compound & space group & system & expt. & functional & remark & result \\
\hline
Sn$_{2}$Si$_{4}$C$_{3}$Ge$_{3}$ & Pmm2 & -2% biaxial strain in the (010) plane & - & TPSS & - & computed band gap 0.00 eV \\
ε-InSe & P-6m2 & +3.6% uniaxial strain along [11-20] & - & rev-vdW-DF2 & - & energy relative to the unstrained cell 5.433 meV/atom; uniaxial stress, positive in tension 1.571 GPa \\
CoIr$_{2}$Si$_{4}$ & C2/m & - & - & optPBE-vdW & doubtful: it includes the strain energy of another functional's geometry & formation energy -0.40 eV per atom \\
Mg$_{2}$PbHg$_{2}$Te$_{5}$ & R3m & - & - & vdW-DF-C09 & - & computed band gap 0.39 eV \\
VPt & P4/nmm & - & - & r2SCAN & - & formation energy -0.46 eV per atom \\
Pd7Li3 & C2/m & - & - & LDA & - & computed band gap 0.00 eV \\
CoPt$_{5}$Si$_{3}$ & I-4m2 & - & - & rev-vdW-DF2 & doubtful: it includes the strain energy of another functional's geometry & formation energy -0.62 eV per atom \\
Ta$_{2}$VO$_{6}$ & P4$_{2}$/mnm & - & - & EV93 & not the ground state & largest spin moment on one atom 2.426 μB; median energy of the optical transitions 1.498 eV \\
Na$_{2}$TaVS$_{4}$ & P-6m2 & - & - & MACE-MPA-0 (machine-learned potential) & - & volume 17.7 Å³ per atom \\
AgTiSnS4 & Imma & +2% uniaxial strain along [001] & - & r2SCAN & - & longest distance from Ag to its first shell of neighbours 2.529 Å; mean transverse strain -0.819 % \\
Ru$_{5}$Pt$_{2}$Si$_{2}$Ge$_{2}$ & P3m1 & at 10 GPa & - & MS0 & - & volume 13.9 Å³ per atom \\
SnTe$_{2}$ & R-3m & at 2 GPa & - & TM & - & density of states within about 0.2 eV of the Fermi level 0.417 states/eV per atom \\
ZnS & Cmcm & - & ZnS (phase not stated): hole mass 0.59 m_e & rVV10 & doubtful: the gap is so narrow that the bands may be inverted & hole mass (harmonic mean over directions) 0.447 m_e \\
CaLaCd & I4mm & - & - & SevenNet-l3i5 (machine-learned potential) & doubtful: it relaxed to a cell whose proportions differ from the given one's by over 8% & volume 32.9 Å³ per atom \\
ZrTi$_{2}$N$_{3}$ & I4/mmm & -0.75% uniaxial strain along [110] & - & HSE06 & - & computed band gap 0.00 eV \\
Pt$_{2}$Pd$_{2}$Ni$_{5}$ & C2/m & - & - & LDA & - & density of states within about 0.2 eV of the Fermi level 1.694 states/eV per atom; spin polarisation near the Fermi level -61.33 %; largest spin moment on one atom 0.731 μB \\
fergusonite LuNbO4 & C2/c & +1% uniaxial strain along [010] & - & HSE06+BSE & doubtful & binding energy of the lowest direct exciton 0.830 eV; refractive index at 589 nm with excitons 2.235 \\
Cs3MoO3Br3 & R3 & - & - & HSE06 & - & formation energy -1.84 eV per atom \\
PbGe3 & P-4m2 & -0.5% biaxial strain in the (110) plane & - & r2SCAN & - & density of states within about 0.2 eV of the Fermi level 0.076 states/eV per atom; energy relative to the unstrained cell 0.493 meV/atom; mean in-plane stress, positive in tension -0.461 GPa \\
NbW$_{2}$CN$_{2}$ & Amm2 & - & - & r2SCAN & - & longest distance from N to its first shell of neighbours 2.232 Å \\
KAlSiO4 & I-4 & -1% biaxial strain in the (001) plane & - & HSE06 & - & strain normal to the (001) plane 0.849 % \\
Cs$_{2}$PbTe$_{2}$ & Ibam & - & - & AM05 & doubtful: it includes the strain energy of another functional's geometry & formation energy -0.92 eV per atom \\
LaCr$_{2}$Si$_{2}$ & I4/mmm & +1.6% uniaxial strain along [110], other dimensions held & - & BEEF-vdW & - & net magnetic moment 0.00 μB per atom \\
NbTiMoTe$_{6}$ & P3m1 & - & - & HSE06 & - & density of states within about 0.2 eV of the Fermi level 0.339 states/eV per atom \\
In$_{4}$N$_{2}$PSb & Cm & - & - & vdW-DF-cx & - & density of states within about 0.2 eV of the Fermi level 0.181 states/eV per atom \\
NbCoNiAl & F-43m & -1.5% biaxial strain in the (001) plane & - & PBEsol+DMFT & - & largest lasting moment of a d shell in the paramagnet 0.433 μB; largest instantaneous moment of a d shell 1.716 μB; mass enhancement of the quasiparticles 1.528 \\
gray As & R-3m & at 0.5 GPa & As (R-3m) at ambient pressure: volume 21.33 Å³/atom (78 K, diffraction) & rVV10 & - & volume 23.5 Å³ per atom \\
ordered LiBTe0.25S0.25Se1.5 & P1 & - & - & HSE06 & doubtful: the result may have an error that comes from the set-up or the analysis & mean distance from the Li site to its first shell of neighbours 2.591 Å \\
TiPtCo$_{2}$ & P2$_{1}$/m & - & - & r2SCAN & - & lattice constant a 4.716 Å; lattice constant b 4.274 Å; lattice constant c 5.219 Å; density 11.42 g/cm³; mean distance to the nearest neighbour 2.457 Å; β of the conventional cell 94.00 ° \\
Pt$_{8}$Al & I4/mmm & -3% uniaxial strain along [001] & - & OFR2 & - & computed band gap 0.00 eV \\
Cu2RhCo4Ni & P4/mmm & - & - & HSE06 & - & density of states within about 0.2 eV of the Fermi level 0.368 states/eV per atom; spin polarisation near the Fermi level -55.92 %; largest spin moment on one atom 2.126 μB \\
La$_{2}$YCu$_{3}$O$_{6}$ & C2/m & +3% biaxial strain in the (001) plane & - & r2SCAN & - & computed band gap 2.76 eV \\